Calculated properties

AgNi3Cu3Al (R3m) by DFT-HSE06 → mean atomic volume 12.3 Å³/atom
ilmenite-type magnesium metagermanate, -1% uniaxial deformation along [1-100] by DFT-HSE06 → computed electronic band gap 6.05 eV; vs experiment: unstrained MgGeO3 (Pbca): optical gap = 5.68 eV (polycrystal, 295 K, diffuse reflectance)
Nb5B6 (Cmmm), +1% biaxial strain in the (001) plane by DFT-r2SCAN → computed electronic band gap 0.00 eV
α-tin(II) sulfide, biaxially strained by +0.8% in the (001) plane by DFT-PBEsol (remark: doubtful: it relaxed to a cell whose proportions differ from the given one's by over 8%) → computed electronic band gap 0.56 eV; vs experiment: unstrained SnS (alpha-SnS, orthorhombic Pnma): band gap = 1.05 eV
In4NAs2Sb (R3m), -1% uniaxial deformation along [0001] by PET-OMat-S (machine-learned potential) → mean atomic volume 27.5 Å³/atom
In2Ga2PSb3 (R-3m) by SevenNet-0 (machine-learned potential) → G_Hill 15.15 GPa, modulus of elasticity (Hill average) 41.04 GPa, C11 68.56 GPa, C12 37.03 GPa, C13 37.98 GPa, C33 59.96 GPa
Sr4TeSe3 (I4/mmm) by DFT-HSE06 → computed electronic band gap 2.87 eV
Hf2V7C6 (P1) by DFT-r2SCAN → formation energy per atom -0.64 eV per atom
Cs2AgIrCl6 (Fm-3m) by DFT-r2SCAN → computed electronic band gap 1.02 eV
Rb2OsRuF12 (C2) by SevenNet-0 (machine-learned potential) (remark: without LO-TO splitting) → ω_max(Γ) 629 cm-1
In2O6BrCl (R3m) by BLYP (remark: without LO-TO splitting) → ω_max(Γ) 765 cm-1
Yb2PdAuSb2 (P-4m2) by DFT-r2SCAN → formation energy per atom -1.01 eV per atom
BaCa3Se4 (Cmmm) by MACE-MPA-0 (machine-learned potential) → lowest optical-branch frequency at the BZ center (negative for an imaginary mode) 65.14 cm-1
CrTa4NbGe6 (P2/m) by r²SCAN+rVV10 → mean atomic volume 17.6 Å³/atom
Pb2Y2ZnW2O12 (R-3), biaxially strained by -0.5% in the (0001) plane by DFT-r2SCAN → strain along the (0001) plane normal 0.473 %
SrCuSeF (P4/nmm), -0.75% biaxial strain in the (001) plane by DFT (LDA) → conduction-band effective mass 0.22 m_0
Pd2CuGe (Pmmn) by PET-OMat-S (machine-learned potential) → ω_max(Γ) of the simulation cell 203.7 cm-1
In4PAsSb2 (Aem2), under 0.5 GPa pressure by DFT-HSE06 → computed direct gap Eg,dir 0.387 eV
CaPbCl4 (C2/m) by r²SCAN+rVV10 → formation energy per atom -2.05 eV per atom
aluminum tetraoxycarbide (Cmc2_1), +2.25% shear deformation between [010] and [100] by DFT-HSE06 → conduction-band effective mass 0.39 m_0
TaCu2 (Fmmm) by MACE-MPA-0 (machine-learned potential) → formation energy per atom 0.08 eV per atom
Ca2Ti2SnO8 (C2/m) by DFT-HSE06 → computed electronic band gap 4.75 eV
Co3AuSn6 (R-3m) by r²SCAN+rVV10 → density of states N(E) averaged over approximately EF ± 0.2 eV 0.499 states/eV per atom
Cu2InGaTe4 (Pmm2) by B1WC → computed electronic band gap 0.79 eV; vs experiment: Cu2InGaTe4 (alloy, I-42d): band gap = 1.27 eV (film, optical absorption)